| compound | symmetry | case | method | remark | result | experiment |
|---|---|---|---|---|---|---|
| orthorhombic Ti<sub>3</sub>Sn | - | - | r2SCAN | - | density of states within about 0.2 eV of the Fermi level 1.044 states/eV per atom | - |
| tetragonal MoSn<sub>2</sub> | I4/mcm, tetragonal | - | LDA | - | formation energy -0.05 eV/atom | - |
| orthorhombic Ti<sub>2</sub>RhAl<sub>5</sub> | Cmmm, orthorhombic | - | PBEsol | - | formation energy -0.58 eV/atom | - |
| LiRhF4 | Cmmm | - | HSE06 | without LO-TO splitting | highest zone-center phonon frequency 580 cm-1 | - |
| tetragonal LaYAgAl | P4mm, tetragonal | - | PBEsol | - | bulk modulus 62 GPa | - |
| trigonal ordered NaBeSb<sub>0.5</sub>As<sub>0.5</sub> | P-3m1, trigonal | superlattice, 2/2 stacking | PBEsol | - | mean electron effective mass 0.55 m_e | - |
| SnGe3 | P-4m2 | - | LAK | - | volume 27.5 Å³/atom | - |
| tetragonal ordered Sc<sub>0.25</sub>Ga<sub>0.5</sub>Al<sub>0.25</sub>N | P-42m, tetragonal | biaxial ε<sub>∥</sub> = -1.6%, (100) plane | PBE0 | - | theoretical band gap 4.57 eV | - |
| monoclinic VAu<sub>4</sub> | C2/m, monoclinic | - | PET-OMat-S (machine-learned potential) | - | volume 17.1 Å³/atom | - |
| rhombohedral ordered Mg<sub>0.6</sub>Hg<sub>0.4</sub>S<sub>0.2</sub>Se<sub>0.8</sub> | R3m, rhombohedral | - | PET-OMAD-S (machine-learned potential) | - | bulk modulus 49 GPa | - |
| tetragonal ordered Ta<sub>0.5</sub>Nb<sub>2.5</sub>Si<sub>2</sub> | P4/m, tetragonal | - | r²SCAN+D3(BJ) | - | formation energy -0.74 eV/atom | - |
| tetragonal ordered AgIn<sub>0.5</sub>Ga<sub>0.5</sub>Te<sub>2</sub> | I-4, tetragonal | at p = 8 GPa | PBEsol+D3(BJ) | - | theoretical smallest direct gap 0.705 eV | AgIn0.5Ga0.5Te2 (alloy, I-42d): band gap 1.14 eV (film, optical absorption) |